First-principles data

r2SCAN+rVV10 predicts that polar orthorhombic (Pca21) HfO2 with B on 6.25% of the cation sites and compensating vacancies on 1.56% of the O sites (stress-free, one quasi-random Hf30B2O63 cell) (remark: not checked against measurements) has a unit-cell edge length a of 5.219 Å, a b-axis lattice parameter of 5.047 Å and a lattice parameter c of 5.024 Å.
LDA gives sphalerite-structure GaN:B (25 at.% of cations) (fully relaxed Ga$_{36}$B$_{12}$N$_{48}$ supercell, one special quasi-random structure) (remark: not checked against measurements) a unit-cell edge length a of 4.240 Å.
GGA-PBEsol gives wurtzite Al0.67Sc0.33N with B on 2.08% of the cation sites (stress-free, one quasi-random Al31Sc16BN48 cell) (remark: not checked against measurements) a unit-cell edge length a of 3.269 Å and a lattice parameter c of 4.936 Å.
RPBE gives the Lu-Ru compound LuRu in Pm$\bar{3}$m, No. 221 a lattice parameter along the a axis of 3.3707 Å. In the lab, it shows a = 3.329 Å (diffraction).
GGA-PBEsol predicts that CrB-type SrSi (c < a < b setting) has a lattice parameter along the a axis of 4.747 Å, a unit-cell parameter b of 11.257 Å and a c of 4.000 Å. In the lab, it shows a = 4.83, b = 11.33, c = 4.04 Å (diffraction, on the paper's own axes).
r2SCAN+rVV10 gives anatase-type TiO$_{2}$ doped with 2 Ti-site Sc and 2 O-site Cl per 8 formula units (most stable configuration found, fully relaxed cell, P1 symmetry, ideal anatase axes with a ≤ b) (remark: not checked against measurements) a unit-cell edge length a of 3.798 Å, a unit cell parameter b of 3.825 Å, a c of 11.444 Å, a V$_{f}$.u. of 41.03 Å3 and a max. cell-angle deviation from 90° of 9.2 °.
r²SCAN predicts that polar orthorhombic (Pca21) Hf$_{0.5}$Zr$_{0.5}$O$_{2}$ with Al on 12.5% of the cation sites and Nb on 12.5% of the cation sites (fully relaxed Hf$_{12}$Zr$_{12}$Al$_{4}$Nb$_{4}$O$_{64}$ supercell, one special quasi-random structure) (remark: not checked against measurements) has a unit-cell edge length a of 5.341 Å, a b-axis lattice parameter of 4.965 Å and a lattice parameter c of 5.046 Å.
r2SCAN+rVV10 gives anatase TiO2 with 2 Sc for Ti and 1 W for Ti in 16 formula units (lowest arrangement found, stress-free, space group P-4m2, the ideal anatase cell's axes a ≤ b) (remark: not checked against measurements; functionals give different space groups) a unit-cell edge length a of 3.802 Å, a unit cell parameter b of 3.802 Å, a c of 9.651 Å and a V$_{f}$.u. of 34.87 Å3.
LDA gives TiO$_{2}$ in the rutile structure with Y on 2 of the Ti sites and 1 O site left vacant in 8 formula units (lowest-energy configuration found, (001) film under -2% biaxial strain, space group C2, ideal rutile axes with a ≤ b) (remark: not checked against measurements; its symmetry isn't settled) a unit-cell edge length a of 4.610 Å, a unit cell parameter b of 4.610 Å, a c of 3.148 Å, a V$_{f}$.u. of 33.28 Å3 and a max. cell-angle deviation from 90° of 5.9 °.
GGA-PBEsol predicts that rutile TiO2 with 1 Be for Ti and 1 O vacancy in 16 formula units (lowest arrangement found, stress-free, space group P1, the ideal rutile cell's axes a ≤ b) (remark: not checked against measurements; the rutile cell is partly reconstructed; the rutile cell can't hold a distortion that may lower it) has a unit-cell edge length a of 4.589 Å, a unit cell parameter b of 4.651 Å, a c of 2.928 Å, a V$_{f}$.u. of 31.24 Å3 and a max. cell-angle deviation from 90° of 0.8 °.
r²SCAN predicts that K4Au7Ge2 in R-3m has a unit-cell parameter a referred to hexagonal axes of 6.506 Å and a c (hexagonal axes) of 28.047 Å.
GGA-PBEsol gives polar orthorhombic (Pca21) ZrO2 with uncompensated vacancies on 1.56% of the O sites ((111) film at -2% biaxial strain, Zr32O63 cell) (remark: not checked against measurements) a unit-cell edge length a of 5.206 Å, a b-axis lattice parameter of 5.016 Å and a lattice parameter c of 5.030 Å.
r2SCAN+rVV10 predicts that zincblende Al$_{0.75}$Sc$_{0.25}$N with 6.25% Hf and 2.08% charge-compensating vacancies on the cation sublattice (fully relaxed Al$_{32}$Sc$_{12}$Hf$_{3}$N$_{48}$ supercell, one special quasi-random structure) (remark: not checked against measurements) has a unit-cell edge length a of 4.533 Å.
GGA-PBEsol predicts that Pca2₁ Hf$_{0.5}$Zr$_{0.5}$O$_{2}$ with 6.25% Dy on cation sites, compensated by vacancies on 1.56% of O sites (fully relaxed Hf$_{15}$Zr$_{15}$Dy$_{2}$O$_{63}$ supercell, one special quasi-random structure) (remark: not checked against measurements) has a unit-cell edge length a of 5.256 Å, a b-axis lattice parameter of 5.051 Å and a lattice parameter c of 5.085 Å.
GGA-PBEsol gives w-GaN:Sc with Sc at 8.33% of cation sites ((0001) epitaxial film, -1% biaxial strain, alloy modeled by one Ga$_{44}$Sc$_{4}$N$_{48}$ SQS) (remark: not checked against measurements) a unit-cell edge length a of 3.178 Å and a lattice parameter c of 5.229 Å.
r2SCAN+rVV10 predicts that perovskite SrTiO3 with 1 Sn for Ti in 8 formula units (stress-free, space group R3, pseudocubic axes a ≤ b ≤ c) (remark: not checked against measurements) has a unit-cell edge length a of 3.917 Å, a unit cell parameter b of 3.917 Å, a c of 3.917 Å, a V$_{f}$.u. of 60.08 Å3, an average inter-octahedral bond angle at the shared anions of 169.5 ° and a max. cell-angle deviation from 90° of 0.1 °.
r2SCAN+rVV10 gives anatase TiO$_{2}$ co-doped with 2 Ga and 1 W on Ti sites per 8 formula units (lowest-energy ordering found, mechanically free, monoclinic Cm, ideal anatase axes chosen so that a ≤ b) (remark: not checked against measurements) a unit-cell edge length a of 3.765 Å, a unit cell parameter b of 3.779 Å, a c of 9.632 Å, a V$_{f}$.u. of 34.26 Å3 and a max. cell-angle deviation from 90° of 0.2 °.
GGA-PBEsol predicts that Pca2₁ Hf$_{0.5}$Zr$_{0.5}$O$_{2}$ with 18.8% Y on cation sites, compensated by vacancies on 4.69% of O sites (fully relaxed Hf$_{13}$Zr$_{13}$Y$_{6}$O$_{61}$ supercell, one special quasi-random structure) (remark: the polar phase is strongly distorted; a more distorted form of the stress-free polar phase is lower) has a unit-cell edge length a of 5.231 Å, a b-axis lattice parameter of 5.114 Å and a lattice parameter c of 5.119 Å.
LDA predicts that polar orthorhombic (Pca21) HfO2 with Y on 6.25% of the cation sites and compensating vacancies on 1.56% of the O sites ((001) film at 0% biaxial strain, one quasi-random Hf30Y2O63 cell) (remark: not checked against measurements) has a unit-cell edge length a of 5.194 Å, a b-axis lattice parameter of 4.993 Å and a lattice parameter c of 5.026 Å.
LDA gives Ca-substituted rocksalt MgO (8 Ca_Mg per 16-f.u. cell) (single stress-free SQS cell, P1, axes a$_{pc}$ ≤ b$_{pc}$ ≤ c$_{pc}$) (remark: not checked against measurements) a unit-cell edge length a of 4.464 Å, a unit cell parameter b of 4.466 Å, a c of 4.466 Å, a V$_{f}$.u. of 22.26 Å3 and a max. cell-angle deviation from 90° of 0.2 °.
GGA-PBEsol predicts that layered hexagonal ZnO (constrained planar) with 25% of the cations replaced by Mg in complete columns along the c axis (Zn$_{36}$Mg$_{12}$O$_{48}$ supercell, zero stress) (remark: not checked against measurements) has a unit-cell edge length a of 3.443 Å and a lattice parameter c of 4.373 Å.
r2SCAN+rVV10 gives B-doped layered hexagonal GaN (16.7% of cation sites, layers held flat) (fully relaxed Ga$_{40}$B$_{8}$N$_{48}$ supercell, one special quasi-random structure) (remark: not checked against measurements) a unit-cell edge length a of 3.121 Å and a lattice parameter c of 5.159 Å.
LDA gives Pca2₁ ZrO$_{2}$ with 6.25% Cd on cation sites, compensated by vacancies on 3.12% of O sites (fully relaxed Zr$_{30}$Cd$_{2}$O$_{62}$ supercell, one special quasi-random structure) (remark: not checked against measurements) a unit-cell edge length a of 5.212 Å, a b-axis lattice parameter of 5.014 Å and a lattice parameter c of 5.070 Å.
GGA-PBEsol gives Ca-Si co-doped wurtzite Al$_{0.67}$Sc$_{0.33}$N with 2.08% Ca and 2.08% Si on the cation sites (fully relaxed Al$_{30}$Sc$_{16}$SiCaN$_{48}$ supercell, one special quasi-random structure) (remark: not checked against measurements) a unit-cell edge length a of 3.276 Å and a lattice parameter c of 4.989 Å.